1. Hf2Sn2TeS3Se4, sheet: HSE06@PBE (remark: doubtful) electron affinity 5.74 eV
2. BiBr₆Cs₂Li (Fm3̄m), +0.5% uniaxial strain parallel to [111]: DFT (PBEsol) hole mass (harmonic mean over directions) 1.436 m_e, energy relative to the unstrained cell 0.055 meV/atom, uniaxial stress, positive in tension 0.122 GPa
3. K2PtSeS (Pmmm), -0.8% biaxial strain in the (001) plane: DFT-LDA calculated smallest direct gap 1.604 eV
4. LuTaP2Cl2 (R-3m): DFT (PBE) density 6.284 g/cm³, mean distance to the nearest neighbour 2.578 Å, lattice constant a 4.602 Å, lattice constant c 21.13 Å, mean distance from the Lu site to its 8 nearest neighbours 2.964 Å
5. wurtzite gallium antimonide (P6₃mc): CHGNet 0.3.0 (machine-learned potential) shear modulus (Hill average) 6.64 GPa, Young's modulus (Hill average) 18.38 GPa, elastic constant C11 36.27 GPa, elastic constant C12 15.78 GPa, elastic constant C13 19.64 GPa, elastic constant C33 66.40 GPa; vs measured: GaSb (F-43m): shear modulus 34.2 GPa (isotropic average of measured elastic constants), Young's modulus 85 GPa (polycrystal, 298 K)
6. BiSe₄Ta, 2D form, uniaxial ΔL/L0 = +0.5% along the in-plane direction orthogonal to a shortest lattice vector: DFT (PBEsol) work function 5.64 eV
7. MnFeNi2 (Pmmm), +2% biaxial strain in the (001) plane: MEAM (force field) energy relative to the unstrained cell 8.433 meV/atom, mean in-plane stress, positive in tension 5.700 GPa
8. V2CSi (R-3m), +1.5% biaxial strain in the (0001) plane: DFT (PBEsol) (remark: doubtful: the average over energy may be far from the value at the Fermi level itself, and can even change the other way) density of states within about 0.2 eV of the Fermi level 1.006 states/eV per atom
9. As₂MnO₇Sr (P1̄): PBE+U lattice constant a 5.791 Å, lattice constant b 7.175 Å, lattice constant c 7.508 Å
10. FeCu3 (P4/mmm), -1.2% biaxial strain in the (001) plane: DFT (PBEsol) volume 11.4 Å³ per atom
11. BaMnZn₂ (P4/mmm), spin-polarized, FM: LAK density of states within about 0.4 eV of the Fermi level 0.473 states/eV per atom, spin polarisation near the Fermi level -7.28 %, largest spin moment on one atom 4.050 μB
12. NbS₂Se₂W, 2D form, under an in-plane biaxial strain of +1.5%: DFT (PBE) (remark: doubtful) work function 5.80 eV
13. I₃Li₂ (R3̄c), at 8 gigapascals: MACE-MPA-0 (machine-learned potential) (remark: doubtful: it relaxed to a cell whose proportions differ from the given one's by over 8%) volume 23.6 Å³ per atom
14. ordered Mg₀.₅Zn₀.₅F₂ (Cmmm): AM05 (remark: doubtful) hole mass (harmonic mean over directions) 2.072 m_e
15. CdPb₂Se₃ (P3̄m1): PET-MAD-S 1.6 (machine-learned potential) volume 27.2 Å³ per atom
16. dhcp palladium, biaxially strained by +1% in the (0001) plane: PET-OMat-S (machine-learned potential) energy relative to the unstrained cell 2.264 meV/atom, mean in-plane stress, positive in tension 2.285 GPa